Calculated properties

## Y6Bi17FeO36 (space group P1)
HSE06 hybrid DFT results
theoretical least direct gap: 3.29 eV

## Pt2Si (space group I4/mmm), (112) surface
r2SCAN meta-GGA results
surface energy: 1.52 J/m²

## Sr2MnSi2O7 (space group P-421m)
r2SCAN+U+rVV10 results
bulk modulus: 94 GPa

## InZr4S8 (space group R-3m)
r2SCAN meta-GGA results
magnetic moment: 0.00 μB per atom

## LuPt2Si2 (space group I4/mmm), (102) surface
r2SCAN meta-GGA results
surface energy: 1.31 J/m²

## Li2Mg6Cu (space group P-62m)
r2SCAN meta-GGA results
bulk modulus: 37 GPa

## potassium chromite (space group R-3m)
r2SCAN meta-GGA results
elongation of the equilibrium shape: 1
flatness of the equilibrium shape: 1.08
share of the equilibrium shape on its main form of face: 82 %
mean surface energy of the equilibrium shape: 0.68 J/m²
formation energy of a 5 nm particle: -2.077 eV per atom
sphericity of the equilibrium shape: 0.852

## Nd4O4Se3 (space group Amm2)
r2SCAN+rVV10 results
bulk modulus: 91 GPa

## AgZn3InS5 (space group C222_1)
a fit to the RPA's screening (on r2SCAN's bands) results
inverse range of the screening: 1.26 Å⁻¹

## ScNiB2 (space group Pnma)
r2SCAN meta-GGA results
bulk modulus: 183 GPa

## antiperovskite Ca3SnO (space group Pm-3m)
r2SCANh results
theoretical band gap: 0.49 eV

## (001)-oriented stannite-type Cu2ZnSiTe4 surface
r2SCAN+rVV10 results
surface energy: 0.52 J/m²

## wurtzite-stannite Cu2MgSiS4
HSE06 with spin-orbit coupling where it matters, averaged at 300 K, over all directions results
mean hole mass in HSE06: 1.11 mₑ

## Fe6Si2B (space group P-62m)
r2SCAN meta-GGA results
mean surface energy of the equilibrium shape: 2.267 J/m²
share of the equilibrium shape on its main form of face: 38 %
flatness of the equilibrium shape: 1
elongation of the equilibrium shape: 1
sphericity of the equilibrium shape: 0.97
formation energy of a 5 nm particle: -0.079 eV per atom

## VSe5 (space group P-1)
r2SCAN+rVV10 results
volume: 24.5 Å³ per atom

## (10-10)-oriented Al3BC3 surface (space group P6_3/mmc)
r2SCAN meta-GGA results
surface energy: 1.67 J/m²

## (001)-oriented Tm3Ir2Si3 surface (space group Cmcm)
r2SCAN meta-GGA results
surface energy: 1.47 J/m²

## Cs2Gd2Sb2Se9 (space group C2/m)
r2SCAN+rVV10 results
magnetic moment: 0.00 μB per atom

## TiCoNi2 (space group Amm2)
r2SCAN meta-GGA results
volume: 11.4 Å³ per atom

## Mo2O2(PO4)(P2O7) (space group P2_1/c)
r2SCAN+U results
formation energy: -2.22 eV per atom

## ZnSnNb2O8 (space group P2)
r2SCAN meta-GGA results
formation energy: -2.44 eV per atom

## CaFe2O4-type strontium scandate
r2SCAN meta-GGA results
magnetic moment: 0.00 μB per atom

## Ni5Ir (space group C2/m)
r2SCAN+rVV10 results
remark: 63% if the elements aren't told apart
share of the equilibrium shape on its main form of face: 33 %

## La17Sc6WO36 (space group P1)
HSE06 hybrid DFT results
theoretical band gap: 2.24 eV

## Zr5C3N2 (space group R-3m), Ne interstitial defect (Ne_i)
r2SCAN meta-GGA results
binding energy of one added Ne atom: -6.71 eV
volume that one added Ne atom takes up: 13.8 Å³
change of the cell's net moment with one Ne atom added: 0.00 μB

## (10-2)-oriented Hg2TeBr3 surface (space group P2_1/c)
band alignment (HSE06, as a correction to r2SCAN+rVV10) results
limiting barrier from rutile TiO2 by HSE06: -1.03 eV
barrier for holes from rutile TiO2 by HSE06: -1.03 eV
barrier for electrons from rutile TiO2 by HSE06 at the most stable face: 0.36 eV

## (011)-oriented CaYBiSe4 surface (space group P2/m)
r2SCAN meta-GGA results
surface energy: 0.47 J/m²

## FeIr7 (space group Fm-3m)
r2SCAN meta-GGA results
shear modulus: 212 GPa
Young's modulus: 528 GPa

## calcite-type SrCO3 (space group R-3c)
an estimate of Ce³⁺'s light (PBEsol ΔSCF and a learned potential's force constants, scaled to measurement) results
estimated energy of Ce³⁺'s 5d-4f emission: 3.68 eV

## GeSeCl2 (space group Pnna)
r2SCAN+rVV10 results
bulk modulus: 7 GPa

## CdZnSn2As4 (space group I-4)
HSE06 hybrid DFT results
theoretical least direct gap: 0.51 eV
theoretical band gap with spin-orbit coupling: 0.39 eV

## (111)-oriented strontium orthostannate surface (space group Pbam)
r2SCAN meta-GGA results
surface energy: 0.80 J/m²